Crystal  Space group  Case  Theory  Remark  Result  observed
Ni5Cu7  P3m1  -2.4% biaxial strain in the (0001) plane  PBEsol  -  strain perpendicular to the (0001) plane 1.587 %  -
C₂₆H₂₆S₂  P1̄, #2  under 4 GPa  rVV10  doubtful  directionally averaged hole effective mass (harmonic mean) 1.132 m0  -
Mn2B  I4/mcm  -  BEEF-vdW  -  mean atomic volume 8.8 Å^3/atom  volume 9.29 Å³/atom (diffraction)
La4 O8 Pt1  Cmmm, #65  under 1.5 GPa  r2SCAN  -  theoretical bandgap energy 2.21 eV  -
RbCaH3  Pm-3m  +2.4% biaxial strain in the (001) plane  HSE06  -  theoretical bandgap energy 4.46 eV  -
Li3 O4 Ta1  Pmn2₁, #31  under 5 GPa  LDA  -  directionally averaged hole effective mass (harmonic mean) 2.093 m0  -
Ba1 H1 Sb1  P1, #1  biaxially strained by +3% in the (010) plane, cell otherwise fixed  PBEsol  -  theoretical bandgap energy 0.34 eV  -
Mg2 Pd3 Pt1  Cmmm, #65  (001) in-plane biaxial strain of +0.75%  PBEsol  -  mean atomic volume 15.2 Å^3/atom  -